DFT-PBEsol predicts that hexagonal cerium copper germanide CeCuGe in P6<sub>3</sub>/mmc (ε<sub>biax</sub> = -0.8% in the (0001) plane) has a cell length a of 4.166 angstrom, a lattice constant c of 7.818 angstrom, a mass density of 7.807 g/cc, a nearest-neighbor distance averaged over all atoms of 2.637 angstrom, a shortest Ce nearest-neighbour distance of 3.099 angstrom and a maximum distance from Ce to its first-shell neighbors of 3.099 angstrom. In experiments on unstrained CeCuGe (P63/mmc), a = 4.302, c = 7.919 Å (diffraction).

r²SCAN+D3(BJ) predicts that trigonal Pt<sub>3</sub>SSe<sub>3</sub>Te<sub>2</sub> in P3m1 has a cell length a of 3.796 angstrom, a lattice constant c of 15.97 angstrom, a mass density of 9.244 g/cc and a nearest-neighbor distance averaged over all atoms of 2.545 angstrom.

DFT-r2SCAN gives tetragonal gallium aluminum nitride GaAl<sub>2</sub>N<sub>3</sub> in P4/nmm a cell length a of 2.898 angstrom, a lattice constant c of 12.34 angstrom, a mass density of 5.312 g/cc, a nearest-neighbor distance averaged over all atoms of 2.014 angstrom, a shortest N nearest-neighbour distance of 1.993 angstrom and a maximum distance from N to its first-shell neighbors of 2.176 angstrom.

DFT-PBEsol predicts that tetragonal GeO<sub>2</sub> in I-4 has a cell length a of 9.018 angstrom, a lattice constant c of 5.058 angstrom, a mass density of 3.379 g/cc and a nearest-neighbor distance averaged over all atoms of 1.753 angstrom. When GeO2 (phase not stated) is measured, the density is 4.25 g/cm³.

DFT-r2SCAN gives tetragonal TiSi<sub>3</sub>C<sub>4</sub> in P-4m2 (at 16 GPa) a cell length a of 3.061 angstrom, a lattice constant c of 8.800 angstrom, a mass density of 3.629 g/cc, a nearest-neighbor distance averaged over all atoms of 1.866 angstrom, a shortest Ti nearest-neighbour distance of 1.976 angstrom and a maximum distance from Ti to its first-shell neighbors of 1.976 angstrom.

DFT-HSE06 gives tetragonal cesium strontium fluoride Cs<sub>2</sub>SrF<sub>4</sub> in I4/mmm (at 1 GPa) a cell length a of 4.719 angstrom, a lattice constant c of 14.87 angstrom, a mass density of 4.306 g/cc, a nearest-neighbor distance averaged over all atoms of 2.503 angstrom, a shortest F nearest-neighbour distance of 2.360 angstrom and a maximum distance from F to its first-shell neighbors of 2.395 angstrom.

DFT-r2SCAN predicts that tetragonal intermetallic SrMgAl<sub>3</sub> in I-4m2 has a cell length a of 4.475 angstrom, a lattice constant c of 11.78 angstrom, a mass density of 2.716 g/cc and a nearest-neighbor distance averaged over all atoms of 2.840 angstrom.

DFT-r2SCAN predicts that orthorhombic ordered Ta<sub>1.5</sub>Nb<sub>2.5</sub>Au in Amm2 has a cell length a of 3.473 angstrom, a unit-cell parameter b of 4.433 angstrom, a lattice constant c of 23.13 angstrom, a mass density of 13.07 g/cc, a nearest-neighbor distance averaged over all atoms of 2.816 angstrom and a shortest Nb nearest-neighbour distance of 2.816 angstrom.

DFT-r2SCAN predicts that Sc3ZnC in Pm-3m has a cell length a of 4.494 angstrom, a mass density of 3.883 g/cc, a nearest-neighbor distance averaged over all atoms of 2.433 angstrom and an average distance between C and its 6 nearest neighbours of 2.247 angstrom.

DFT-r2SCAN predicts that PbCd3Se2Te2 in Amm2 has a cell length a of 4.480 angstrom, a unit-cell parameter b of 10.12 angstrom, a lattice constant c of 11.52 angstrom, a mass density of 6.085 g/cc and a nearest-neighbor distance averaged over all atoms of 2.740 angstrom.

DFT-HSE06 predicts that β-CuCNS in R3m has a cell length a of 3.904 angstrom, a lattice constant c of 16.43 angstrom, a mass density of 2.794 g/cc and a nearest-neighbor distance averaged over all atoms of 1.477 angstrom. In experiments on it, a = 3.857, c = 16.449 Å (3-layer polytype, powder X-ray diffraction). In experiments on CuCNS (phase not stated), the density is 2843 kg/m³ (298 K).

DFT-r2SCAN gives tetragonal intermetallic Pt<sub>2</sub>AgAu<sub>5</sub> in I4/mmm (uniaxial strain ε = -3% along [110]) a cell length a of 5.741 angstrom, a lattice constant c of 8.173 angstrom, a mass density of 18.30 g/cc, a nearest-neighbor distance averaged over all atoms of 2.849 angstrom, a shortest Ag nearest-neighbour distance of 2.849 angstrom and a maximum distance from Ag to its first-shell neighbors of 2.911 angstrom.

rVV10 gives orthorhombic GeO in Pmn2<sub>1</sub> a cell length a of 3.074 angstrom, a unit-cell parameter b of 4.575 angstrom, a lattice constant c of 4.734 angstrom, a mass density of 4.422 g/cc and a nearest-neighbor distance averaged over all atoms of 1.959 angstrom.

DFT-r2SCAN predicts that HfTaNbC3 in P3m1 has a cell length a of 3.202 angstrom, a lattice constant c of 7.824 angstrom, a mass density of 11.67 g/cc, a nearest-neighbor distance averaged over all atoms of 2.249 angstrom, a shortest C nearest-neighbour distance of 2.221 angstrom and a maximum distance from C to its first-shell neighbors of 2.304 angstrom.

DFT-r2SCAN gives orthorhombic intermetallic CaIrPd in Imma a cell length a of 5.126 angstrom, a unit-cell parameter b of 5.427 angstrom, a lattice constant c of 7.855 angstrom, a mass density of 10.29 g/cc and a nearest-neighbor distance averaged over all atoms of 2.774 angstrom.

DFT-r2SCAN predicts that rhombohedral ordered In<sub>0.5</sub>GaAl<sub>0.5</sub>O<sub>3</sub> in R-3 (ε<sub>biax</sub> = +0.75% in the (0001) plane) has a cell length a of 5.201 angstrom, a lattice constant c of 13.58 angstrom, a mass density of 5.907 g/cc, a nearest-neighbor distance averaged over all atoms of 1.937 angstrom, a shortest In nearest-neighbour distance of 2.172 angstrom and a maximum distance from In to its first-shell neighbors of 2.172 angstrom.